Simulation summary

Mg2Cd3S5 in Imm2 was studied in PBEsol, where its volume per atom equals 23.8 Å3/atom.
Within PET-OMAD-S+D3(BJ) (machine-learned potential), beryllium selenide in P4/nmm is found to have a volume per atom of 16.9 Å3/atom.
TiCoPtGa in I-4m2 was studied in HSE06, where its volume per atom equals 13.5 Å3/atom.
TaRu5Al4 in P4/mmm was studied in HSEsol, where its volume per atom equals 13.5 Å3/atom.
Within r²SCAN+SOC, Ta5W3 in P4/mmm is found to have a volume per atom of 17.1 Å3/atom.
Pb4GeSn3 in Amm2 (-0.8% biaxial strain in the (010) plane) was studied in PBEsol, where its volume per atom equals 36.0 Å3/atom.
rhombohedral bismuth(III) telluride in R-3m was studied in r²SCAN+D3(BJ), where its volume per atom equals 35.0 Å3/atom. Measurements on Bi2Te3 (R-3m) find a volume of 33.95 Å³/atom (diffraction).
Within LDA, Mg4Pt3AuSb4 in P-43m is found to have a volume per atom of 20.5 Å3/atom.